First-principles data

orthorhombic GeSi₂O₆ in C222, under 3 GPa by MACE-MPA-0 (machine-learned potential) → volume 14.5 Å³ per atom
cubic GaS in F4̄3m by PBE+D3(BJ) → energy of formation -0.28 eV per atom [expt.: GaS (P63/mmc): formation enthalpy = -46.4 kcal/mol (298 K, combustion calorimetry)]
orthorhombic RuY₃ in Pnma by PET-MAD-S 1.6 (machine-learned potential) → volume 26.9 Å³ per atom
hexagonal close-packed La, uniaxial strain ∥ [112̄0]: +2.4%, transverse dimensions constant by GGA-PBEsol (remark: doubtful: the k-mesh, or the interpolation on it, may be too coarse) → mean distance to the nearest neighbour 3.662 Å, shortest distance from La to its first shell of neighbours 3.662 Å, longest distance from La to its first shell of neighbours 3.746 Å
rutile TiO₂ in P4₂/mnm, applied [110]–[001] shear of +3.6% by HSE06 → theoretical band gap 3.29 eV [expt.: unstrained TiO2 (rutile, P42/mnm): band gap = 3.0 eV (direct)]
InBr3 in P-3m1, at 12 GPa by GGA-PBEsol → volume 24.5 Å³ per atom [expt.: InBr3 (C2/m) at ambient pressure: volume = 30.33 Å³/atom (diffraction)]
monoclinic TiNbCN in Cm by GGA-PBEsol → energy of formation -1.23 eV per atom
orthorhombic ordered PbZr₀.₅Ti₀.₅O₃ in Pmm2, +1% equibiaxial strain in (001) by HSE03 → theoretical smallest direct gap 3.388 eV
tetragonal FeF₂ in P4₂/mnm by GGA-PBEsol (remark: not the ground state) → density 4.444 g/cm³, mean distance to the nearest neighbour 2.012 Å, lattice constant a 5.008 Å, lattice constant c 2.796 Å, mean distance from the Fe site to its 6 nearest neighbours 2.052 Å [expt.: density = 4.28 g/cm³ (rutile), a = 4.697, c = 3.309 Å (diffraction)]
monoclinic ZrO₂ in P2₁/c, under biaxial strain of +3% in the (001) plane, other dimensions fixed by rigid-ion Morse (force field) → energy relative to the unstrained cell 40.60 meV/atom, mean in-plane stress, positive in tension 17.15 GPa
α-SnS in Pnma by r2SCAN+rVV10 → elastic Debye temperature 232.2 K [expt.: Debye temperature = 270 K (orthorhombic, 80 K)]
monoclinic GaFeMnAs in P2₁, +2.25% equibiaxial strain in (010) by GGA-PBEsol → net moment 0.76 μB per atom
trigonal InNa₂ClBr₂ in P3m1 by GGA-PBE (remark: doubtful) → hole mass (harmonic mean over directions) 1.887 m_e
SnSi5C6 in P3m1, -2.4% biaxial strain in the (0001) plane by PBE+D3 (remark: doubtful: it includes the strain energy of another functional's geometry) → energy relative to the unstrained cell 19.10 meV/atom
orthorhombic AgPtMo₂ in Pmm2, under uniaxial strain of -1.2% in the [010] direction by LDA → volume 14.9 Å³ per atom
orthorhombic Cd₂Co₂N in Cmmm by GGA-PBE (remark: not the ground state) → volume 14.0 Å³ per atom
fcc Ir in Fm-3m, at 8 GPa by TPSS → density of states within about 0.2 eV of the Fermi level 0.876 states/eV per atom, mean Fermi velocity 8.163 10⁵ m/s
rutile VO₂ in P4₂/mnm by GGA-PBEsol → density of states within about 0.2 eV of the Fermi level 0.504 states/eV per atom, spin polarisation near the Fermi level 82.56 %, shear modulus (Hill average) 119.1 GPa, Young's modulus (Hill average) 308.1 GPa, elastic constant C11 328.6 GPa, elastic constant C12 243.6 GPa
orthorhombic TiBaO₃ by r²SCAN → density 5.964 g/cm³, mean distance to the nearest neighbour 2.077 Å, lattice constant a 3.975 Å, lattice constant b 5.704 Å, lattice constant c 5.728 Å, shortest distance from Ti to another atom 1.871 Å [expt.: a = 3.99, b = 5.669, c = 5.682 Å (diffraction, on the paper's own axes); TiBaO3 (perovskite, P4mm): density = 6.02 g/cm³]
YAgF4 in R-3m by GGA-PBE → volume 15.2 Å³ per atom
hexagonal ZrN in P6₃/mmc, -1.5% equibiaxial strain in (0001) by GGA-PBE → density of states within about 0.2 eV of the Fermi level 0.287 states/eV per atom, energy relative to the unstrained cell 10.14 meV/atom, mean in-plane stress, positive in tension -8.661 GPa
hexagonal ordered CuTe₀.₅Se₀.₅ in P6̄m2 by MS2 → volume 18.0 Å³ per atom
orthorhombic RuTiPb₂O₆ in Pmm2, constrained to the Ba₂TiRuO₆ lattice by GGA-PBE (remark: doubtful) → net moment 0.09 μB per atom
orthorhombic NaH₂AlCO₅ in Imma, under uniaxial strain of +1% in the [001] direction by GGA-PBEsol → lattice constant a 5.589 Å, lattice constant b 6.698 Å, lattice constant c 10.37 Å, density 2.463 g/cm³, mean distance to the nearest neighbour 1.343 Å, shortest distance from Na to its first shell of neighbours 2.379 Å [expt.: NaH2AlCO5 (Imma): a = 5.585, b = 6.759, c = 10.425 Å (diffraction, on the paper's own axes); unstrained NaH2AlCO5 (dawsonite, Imma): density = 2.44 g/cm³ (specific gravity)]